Simulation summary

Task: estimate the PBE result for Hg3Cd3STe5 (space group Pmmm) (3 GPa).
Answer: volume 26.2 Å³ per atom

Q: What does PW91 give for Sn2N2S (space group Immm) (remark: doubtful)?
A: The density of states within about 0.2 eV of the Fermi level is 0.010 states/eV per atom.

Q: What does PBEsol give for Au2GeO2 (space group C2/c)?
A: The volume is 15.6 Å³ per atom.

Task: estimate the PBEsol result for Zn4S2SeTe (space group P3m1) (+4.5% strain along [0001], no Poisson relaxation).
Answer: calculated band gap 0.00 eV

Q: What does PET-MAD-S 1.6 (machine-learned potential) give for GaBBi2 (space group P3m1)?
A: The elastic constant C44 is 27.28 GPa, the Poisson's ratio (Hill average) is 0.244, the longitudinal speed of sound in a polycrystal is 3.376 km/s, the transverse speed of sound in a polycrystal is 1.964 km/s and the elastic Debye temperature is 218.3 K.

Q: What does SevenNet-l3i5 (machine-learned potential) give for LiPb2ReO6 (space group Fm-3m)?
A: The volume is 12.9 Å³ per atom.

Q: What does PBEsol give for TiVO4 (space group I-4m2)?
A: The formation energy is -2.77 eV per atom.

Q: What does mBJ give for LiLaTi2O6 (space group I-42m) (3 GPa)?
A: The electron effective mass is 0.96 electron masses.

Task: estimate the PBE+D3(BJ) result for MoW3Te8 (space group Pm) (-2.4% uniaxial strain along [100]) (remark: doubtful: the cells may differ in a second way, such as a distortion that only some of them made, so their differences needn't come from the stated change).
Answer: density of states within about 0.4 eV of the Fermi level 0.283 states/eV per atom, energy relative to the unstrained cell 5.153 meV/atom and uniaxial stress, positive in tension -3.146 GPa

Task: estimate the PBE result for Pd2InSb (space group Pmma).
Answer: formation energy -0.46 eV per atom

Task: estimate the r²SCAN+rVV10 result for TaNbP2 (space group P-3m1).
Answer: density of states within about 0.2 eV of the Fermi level 0.474 states/eV per atom

Task: estimate the PBEsol result for Ga3As2Sb (space group P3m1).
Answer: volume 24.6 Å³ per atom

Task: estimate the PBEsol result for lithium nickel silicate (Li2NiSiO4) (space group Fmm2).
Answer: volume 10.0 Å³ per atom

Task: estimate the PBEsol result for V2IrNiSi2 (space group R3m).
Answer: density 7.747 g/cm³, mean distance to the nearest neighbour 2.389 Å, lattice constant a 3.932 Å, lattice constant c 19.64 Å and mean distance from the Ir site to its 8 nearest neighbours 2.455 Å

Q: What does optB88-vdW give for PtPdSi2 (space group P2_1/m)?
A: The volume is 15.4 Å³ per atom.

Task: estimate the EAM (force field) result for PtPdNi2 (space group I4/mmm).
Answer: volume 12.8 Å³ per atom

Q: What does PBE give for Ga2Al2P3As (space group Cm)?
A: The lattice constant a is 14.59 Å, the lattice constant b is 3.924 Å, the lattice constant c is 6.795 Å, the density is 3.484 g/cm³, the mean distance to the nearest neighbour is 2.395 Å and the β of the conventional cell is 117.7 °.

Task: estimate the LDA result for an atomically thin sheet of ordered Mg0.5Zn0.5Br2.
Answer: calculated band gap 3.47 eV

Task: estimate the PBE result for Sc2Co3Ga10 (space group P4/mbm).
Answer: magnetic moment 0.00 μB per atom

Q: What does PW91 give for KCuH2O2 (space group C2)?
A: The electron effective mass is 0.83 electron masses.

Task: estimate the PBE result for LiAg3Cl4 (space group P-43m) ((001) in-plane biaxial strain of -1%).
Answer: density 3.804 g/cm³, mean distance to the nearest neighbour 2.483 Å, shortest distance from Cl to its first shell of neighbours 2.404 Å, longest distance from Cl to its first shell of neighbours 2.615 Å and strain normal to the (001) plane 1.658 %

Q: What does PBE give for Mn3Co6Ga2Ge (space group P-3m1) (uniaxial [11-20] strain of -3%)?
A: The largest spin moment on one atom is 2.832 μB, the energy relative to the unstrained cell is 8.310 meV/atom and the uniaxial stress, positive in tension is -7.438 GPa.

Q: What does SCAN give for fluorite-type cobalt disilicide?
A: The volume is 12.4 Å³ per atom.
In experiments on it, the volume is 12.87 Å³/atom (diffraction).

Task: estimate the PBE result for Fe4O3F5 (space group Amm2) (-2.25% uniaxial strain along [010]).
Answer: largest spin moment on one atom 3.543 μB, energy relative to the unstrained cell 3.314 meV/atom and uniaxial stress, positive in tension -3.800 GPa